According to DFT-PBEsol, SrPbCuO2F2 (space group Cmcm) has a ΔHf of -2.05 eV/atom.
According to DFT-r2SCAN, Ti6SiC2 (space group P-6) has a ΔHf of -0.58 eV/atom.
Experiment gives UCuAs2 (P4/nmm) a net moment of 0.318 μB/atom (by magnetic measurements, on a single crystal). At the DFT-PBEsol level, UCuAs2 (space group P4/nmm) shows a magnetic moment of 0.53 Bohr magnetons per atom.
At the DFT-r2SCAN level, AsNO (space group Cc) (on the lattice of PNO) shows a polycrystalline shear wave velocity of 2.089 km s⁻¹ and a θD from the mean sound velocity of 302.5 K.
At the DFT-PBEsol level, ZrAgZn (space group P-62m) shows a V/N of 17.8 Å³ per atom.
At the DFT-PBEsol level, AgAlGeS4 (space group I-4) (uniaxial strain ∥ [001]: +1%) shows a calculated band gap Eg of 1.98 eV.
At the DFT-PBEsol level, Mg2ZnAl (space group Amm2) shows a DOS near EF (about ±0.2 eV) of 0.380 states/eV per atom, a ⟨vF⟩ of 9.200 10⁵ m/s, a G_VRH of 25.79 GPa, a polycrystalline Young's modulus (Hill) of 66.81 GPa, a structural energy difference relative to the P63/mmc form of -63.78 meV/atom and a Poisson's ratio (Voigt–Reuss–Hill average) of 0.295.
At the OFR2 level, LaRuN2 (space group P3_121) shows a calculated band gap Eg of 0.00 eV.
At the rMS-RPBEl level, C5H5NO3S (space group P2_1/c) (at a pressure of 3 GPa) (remark: doubtful) shows a hole effective mass mh* harmonically averaged over directions of 8.332 m_e.
At the DFT-PBEsol level, La2RhPt3Sn4 (space group P-4m2) shows a DOS near EF (about ±0.2 eV) of 0.642 states/eV per atom.
According to DFT-r2SCAN, Nb3Au2 (space group I4/mmm) (+3% [001] uniaxial strain, lateral dimensions fixed) has a DOS near EF (about ±0.2 eV) of 0.690 states/eV per atom, a strain energy Es of 12.33 meV/atom and an axial stress under uniaxial loading (tensile positive) of 7.377 GPa.
According to DFT-PBEsol, ScInTe2 (space group P-3m1) has a DOS near EF (about ±0.2 eV) of 0.172 states/eV per atom, a ⟨vF⟩ of 5.568 10⁵ m/s, a G_VRH of 19.71 GPa, a polycrystalline Young's modulus (Hill) of 50.12 GPa, a single-crystal elastic constant C11 of 57.39 GPa and a single-crystal elastic constant C12 of 22.46 GPa.
According to HSE06+D3(BJ), Bi3Se4 (space group R-3m) (remark: doubtful: the k-mesh, or the interpolation on it, may be too coarse) has a DOS near EF (about ±0.2 eV) of 0.303 states/eV per atom.
Experiment gives unstrained C4H16B5NO11 (P1) a volume of 9.50 Å³/atom (120 K, diffraction). At the SevenNet-0+D3(BJ) (machine-learned potential) level, C4H16B5NO11 (space group P1) (ε_biax = -1.5% in the (001) plane) shows a V/N of 9.1 Å³ per atom.
At the PBEsol+DMFT level, WFe3Ni4 (space group I4/mmm) (at a pressure of 2 GPa) shows a largest screened d-shell local moment in the paramagnetic phase of 2.052 Bohr magnetons and a largest unscreened (instantaneous) d-shell local moment of 2.484 Bohr magnetons.
At the DFT-PBEsol level, Hf2Co3Ni4 (space group C2/m) (-2.4% biaxial strain in the (010) plane, other dimensions held) shows a DOS near EF (about ±0.2 eV) of 0.892 states/eV per atom, a spin polarisation near the Fermi level of -17.67 %, a maximum spin magnetic moment on a single atom of 0.822 Bohr magnetons, a strain energy Es of 23.10 meV/atom and an avg. in-plane stress (+ = tension) of -13.21 GPa.
At the DFT-PBEsol level, NaScTe2 (space group R-3m) (constrained to the NaLuTe2 lattice) shows a mean distance to the closest neighbouring atom of 3.029 Å and a ⟨d⟩ from the Sc site to its 6 NNs of 2.953 Å.
At the DFT-r2SCAN level, TaMoRh2 (space group P4/mmm) (at a pressure of 5 GPa) shows a ΔV/V of -1.753 %.
According to DFT-r2SCAN, CaCoRuGe2 (space group F222) (ordered, space group I-4m2) has an a of 5.787 Å, a lattice parameter b of 5.790 Å, a c of 10.21 Å, a density ρ of 6.703 g/cm^3 and a mean distance to the closest neighbouring atom of 2.539 Å.
According to HSE06+D3(BJ), C46H26Br6N8O12 (space group P-1) has a calculated min. direct gap of 2.267 eV.
According to PET-OMat-S (machine-learned potential), CoPdZrSi2 (space group C2) has a ΔHf of -0.77 eV/atom.
Experiment gives unstrained BaZrO3 (cubic perovskite, Pm-3m) a smallest direct gap of 5.3 eV (Γ-Γ). At the DFT-HSE06 level, BaZrO3 (space group I4/mcm) (shear strain of +6.75% between the [110] and [001] directions) shows a calculated min. direct gap of 4.441 eV, a strain energy Es of 19.25 meV/atom and a shear stress σs of 6.273 GPa.
At the MS-PBEl level, VPtSe3Te (space group Cm) shows a DOS near EF (about ±0.2 eV) of 0.186 states/eV per atom, a spin polarisation near the Fermi level of 10.84 % and a maximum spin magnetic moment on a single atom of 1.327 Bohr magnetons.
At the DD-RSH-CAM level, RbSr2BiO5 (space group Immm) shows a calculated band gap Eg of 4.30 eV.
At the DFT-r2SCAN level, TaNi7 (space group P-6m2) shows a lowest optical phonon frequency at Γ (imaginary shown as negative) of 106.5 cm⁻¹.
According to MEAM (force field), TiNi5 (space group P63/mmc) has a lowest optical phonon frequency at Γ (imaginary shown as negative) of 47.70 cm⁻¹.
According to SCAN+rVV10, AuCu2Al (space group P4/mmm) (on the lattice of PdCu2Al) has a DOS near EF (about ±0.2 eV) of 0.275 states/eV per atom and a ⟨vF⟩ of 10.87 10⁵ m/s.
In the lab, ZnCN2 (I-42d) shows a volume of 13.16 Å³/atom (293 K, diffraction). According to rev-vdW-DF2, ZnCN2 (space group R-3m) has a V/N of 10.7 Å³ per atom.
According to DFT-r2SCAN, In2Ga3Al3N8 (space group P3m1) has a hole effective mass mh* harmonically averaged over directions of 0.715 m_e.
According to DFT-PBEsol, C4H4As8 (space group P21/c) has a V/N of 17.8 Å³ per atom.
According to RS-DDH, LuScCu2O2Se2 (space group P4mm) (-1.5% uniaxial strain along [110]) has a calculated band gap Eg of 2.08 eV.
At the PET-OMat-S (machine-learned potential) level, SnZnS2 (space group P-3m1) shows a single-crystal elastic constant C44 of 21.58 GPa, a Poisson's ratio (Voigt–Reuss–Hill average) of 0.373, a polycrystalline longitudinal sound velocity of 4.188 km s⁻¹, a polycrystalline shear wave velocity of 1.882 km s⁻¹ and a θD from the mean sound velocity of 229.9 K.